First-principles data

zinc-blende CdTe (F4̄3m, No. 216), ε_[111] = -3%, uniaxial / HSE06@PBE / computed smallest direct gap: 1.163 eV [measured: unstrained CdTe (β, F-43m): band gap 1.44 eV (300 K)]
CaSO₄ (F4̄3m, No. 216) / MACE-MPA-0+D3(BJ) (machine-learned potential) / formation energy: -2.26 eV per atom [measured: CaSO4 (Cmcm): formation enthalpy -1434.5 kJ/mol (298 K, anhydrous)]
β-Nb₂N (P3̄1m, No. 162) / DFT (PBEsol) / density of states within about 0.2 eV of the Fermi level: 0.390 states/eV per atom
NaMnAsO4 (Pnma) / r2SCAN meta-GGA / largest spin moment on one atom: 4.570 μB
In2GaAlS6 (P-6m2) / DFT (PBE) / hole mass (harmonic mean over directions): 0.831 m_e
Mg14MoGa (Amm2) / DFT (PBEsol) / formation energy: 0.09 eV per atom
MnFePdNi (P4mm) / DFT (PBEsol) / volume: 12.5 Å³ per atom
CsCl-type YCu / DFT-LDA / density of states within about 0.2 eV of the Fermi level: 0.571 states/eV per atom / mean Fermi velocity: 5.959 10⁵ m/s
LiBaBi (P-6m2) / GW (G0W0 from LDA) / computed smallest direct gap: 0.676 eV
ScNbSi2 (Amm2) / PBE+D2 / density of states within about 0.2 eV of the Fermi level: 0.708 states/eV per atom / mean Fermi velocity: 3.250 10⁵ m/s
Ga₅Al₂PAs₆ (R3m, No. 160) / DFT (PBE) / computed smallest direct gap: 0.860 eV
VWSi₄ (F222, No. 22) / DFT-LDA / density of states within about 0.2 eV of the Fermi level: 0.506 states/eV per atom
La₃FeAl₂O₉ (P4/mmm, No. 123), biaxial ε∥ = -3.6%, (001) plane / DFT (PBEsol) / net magnetic moment: 0.16 μB per atom
ScNbO4 (Cmmm) / DFT (PBE) / longest distance from Nb to its first shell of neighbours: 2.025 Å
Sr₂SnPbO₆ (P4/mmm, No. 123) / r2SCAN meta-GGA / volume: 14.2 Å³ per atom
SnCdSi₂O₆ (C2/c, No. 15) / SevenNet-0 (machine-learned potential) (remark: without LO-TO splitting) / highest zone-center phonon frequency: 968 cm⁻¹
Pb3W2O9 (R-3c) / DFT-LDA / computed smallest direct gap: 2.907 eV
Na₂O (Pn3̄m, No. 224) / DFT-LDA / volume: 19.7 Å³ per atom [measured: Na2O (Fm-3m): volume 14.25 Å³/atom (diffraction)]
HfZrO₄ (R3̄m, No. 166) / DFT (PBEsol) / formation energy: -3.55 eV per atom
LiCaTiH6 (F-43m) / DFT-LDA (remark: doubtful: it includes the strain energy of another functional's geometry) / formation energy: -0.32 eV per atom
IrMoO₅ (Amm2, No. 38), biaxial ε∥ = +4.5%, (001) plane / MACE-MPA-0 (machine-learned potential) / energy relative to the unstrained cell: 61.81 meV/atom / mean in-plane stress, positive in tension: 14.87 GPa
Ga8SnGeO16 (P-1) / HSE06@PBE / computed smallest direct gap: 3.977 eV
GaAlSb2 (C2/m) / DFT-LDA (remark: without LO-TO splitting) / highest zone-center phonon frequency: 258 cm⁻¹
wurtzite LiCl / B3PW91 / computed band gap: 7.73 eV [measured: LiCl (NaCl structure, Fm-3m): band gap 9.4 eV]
Pb4TeSe3 (Pm-3m) / r2SCAN meta-GGA / volume: 31.0 Å³ per atom
η2-AlCu (C2/m, No. 12), C2/m starting geometry / MACE-MPA-0 (machine-learned potential) / energy relative to the P-1 structure: 0.00 meV/atom
HfTaTi2Si4 (Pmmm) / r2SCAN meta-GGA / density of states within about 0.2 eV of the Fermi level: 0.511 states/eV per atom
NbMoSe₃S (P3m1, No. 156), biaxial ε∥ = +3%, (0001) plane / DFT (PBEsol) / density of states at the Fermi level: 0.522 states/eV per atom
LaTaP₂I₂ (R3̄m, No. 166) / r2SCAN meta-GGA (remark: doubtful) / density of states within about 0.2 eV of the Fermi level: 0.154 states/eV per atom
natrite (Na₂CO₃) / DFT (PBE) / shortest distance from O to its first shell of neighbours: 1.301 Å / longest distance from O to its first shell of neighbours: 1.302 Å
Sn2Si3Ge5 (Cm), -1.2% biaxial strain in the (100) plane / DFT (PBEsol) / volume: 23.6 Å³ per atom
CdZnS2 (P3m1), P3m1 order with 12% unlike pairs / PET-MAD-S 1.6 (machine-learned potential) / volume: 22.4 Å³ per atom